{"compound": "monoclinic KNaH₂S₂", "space_group": "Pm, no. 6", "method": "MACE-MPA-0+D3(BJ) (machine-learned potential)", "remark": "doubtful: it relaxed to a cell whose proportions differ from the given one's by over 8%; without LO-TO splitting", "maximum zone-center phonon frequency (no LO-TO splitting) [cm-1]": 2660}
{"compound": "tetragonal Ir₂RhNiAl₄", "space_group": "P4mm, no. 99", "system": "+0.75% biaxial strain in the (001) plane", "method": "r2SCAN+rVV10", "density of electronic states g(E) within roughly 0.2 eV on either side of the Fermi level [states/eV per atom]": 0.361}
{"compound": "thortveitite-type Cd₂As₂O₇", "method": "PBE0@PBE", "theoretical bandgap energy [eV]": 3.95}
{"compound": "orthorhombic HfTi₂Ni₃Sn₃", "space_group": "Imm2, no. 44", "system": "-0.8% uniaxial strain along [001]", "method": "vdW-DF2", "theoretical bandgap energy [eV]": 0.47}
{"compound": "rhombohedral VMo₂N₃", "space_group": "R32, no. 155", "method": "GGA-PBE", "calculated density [g/cm3]": 8.136, "mean nearest-neighbor separation [Å]": 2.134, "a-axis lattice constant [Å]": 4.913, "c [Å]": 8.343, "average of the 6 shortest interatomic distances from the Mo site [Å]": 2.153}
{"compound": "tetragonal La₂Ag₄MgCd", "space_group": "P4/mmm, no. 123", "method": "PET-MAD-S 1.6 (machine-learned potential)", "volume per atom [Å³/atom]": 23.3}
{"compound": "tetragonal ScTaFe₃Pt₃", "space_group": "P4̄m2, no. 115", "system": "+1% biaxial strain in the (001) plane", "method": "AM05", "net spin moment [μB per atom]": 0.71}
{"compound": "Mn2Mo", "space_group": "P63/mmc", "method": "PET-OMat-S (machine-learned potential)", "remark": "without LO-TO splitting", "maximum zone-center phonon frequency (no LO-TO splitting) [cm-1]": 352}
{"compound": "InGaAl2O6", "space_group": "Cm", "system": "+1.5% biaxial strain in the (010) plane", "method": "MACE-MPA-0 (machine-learned potential)", "elastic strain energy [meV atom⁻¹]": 4.852, "average of the two in-plane principal stresses (tension taken as positive) [GPa]": 4.541}
{"compound": "trigonal CaMg₂Bi₂", "space_group": "P3̄m1, no. 164", "method": "GGA-PBEsol", "bulk modulus K [GPa]": 38, "experimental value": "bulk modulus 37 GPa (synchrotron XRD in a diamond anvil cell)"}
{"compound": "W2Mo2STe7", "space_group": "Pm", "method": "r²SCAN", "orientationally averaged effective hole mass (harmonic average) [mₑ]": 1.849}
{"compound": "perovskite KZnF₃", "space_group": "Pm3̄m, no. 221", "system": "-1.5% uniaxial strain along [001]", "method": "HSE06@PBE", "theoretical minimum direct band gap [eV]": 7.936}
{"compound": "monoclinic GeSi₁₃", "space_group": "Cm, no. 8", "system": "-4.5% biaxial strain in the (001) plane", "method": "Tersoff (force field)", "elastic strain energy [meV atom⁻¹]": 45.09, "average of the two in-plane principal stresses (tension taken as positive) [GPa]": -8.165}
{"compound": "Ge3SiO8", "space_group": "P2/m", "system": "+2.4% biaxial strain in the (010) plane", "method": "GGA-PBEsol", "electron effective mass [mₑ]": 0.27}
{"compound": "tetragonal CdPbO₂", "space_group": "P4mm, no. 99", "system": "at 4.5 GPa", "method": "rev-vdW-DF2", "orientationally averaged effective hole mass (harmonic average) [mₑ]": 0.423}
{"compound": "hexagonal W₃MoSe₈", "space_group": "P6̄m2, no. 187", "system": "+2% uniaxial strain along [11-20]", "method": "HSE06@PBE", "theoretical bandgap energy [eV]": 1.32}
{"compound": "GaAlNSb", "space_group": "Pmm2", "method": "GGA-PBE", "calculated density [g/cm3]": 5.047, "mean nearest-neighbor separation [Å]": 2.154, "a-axis lattice constant [Å]": 3.171, "unit-cell edge length b [Å]": 4.111, "c [Å]": 5.866, "average of the 4 shortest interatomic distances from the Sb site [Å]": 2.814}
{"compound": "Ni3Ag3Sn2", "space_group": "Pmm2", "system": "+0.5% biaxial strain in the (010) plane", "method": "GGA-PBEsol", "volume per atom [Å³/atom]": 15.3}
{"compound": "cubic GdAuSn", "space_group": "F4̄3m, no. 216", "system": "on the lattice of ScAuSn", "method": "GGA-PBEsol", "bulk modulus K [GPa]": 151}
{"compound": "beta-cristobalite SiO₂", "space_group": "I4̄2d, no. 122", "method": "DFT-LDA", "theoretical minimum direct band gap [eV]": 5.508, "experimental value": "SiO2 (P42/mnm): optical gap 8.75 eV (single crystal, 290 K, optical absorption threshold)"}
{"compound": "ScInN2", "space_group": "P4/mmm", "system": "-1% uniaxial strain along [100]", "method": "GGA-PBEsol", "minimum optical phonon frequency ω_min at the Γ point (imaginary modes negative) [cm-1]": 151.6}
{"compound": "rhombohedral Hg₂BiCl", "space_group": "R3m, no. 160", "method": "PW91", "remark": "doubtful", "average Fermi velocity [10⁵ m/s]": 3.153}
{"compound": "BaEuNi4P4", "space_group": "C2/m", "system": "+2.4% biaxial strain in the (100) plane", "method": "PET-OMat-S (machine-learned potential)", "volume per atom [Å³/atom]": 17.3}
{"compound": "orthorhombic GeSiCSn", "space_group": "Pmm2, no. 25", "method": "GGA-PBEsol", "density of electronic states g(E) within roughly 0.2 eV on either side of the Fermi level [states/eV per atom]": 0.267, "average Fermi velocity [10⁵ m/s]": 8.361}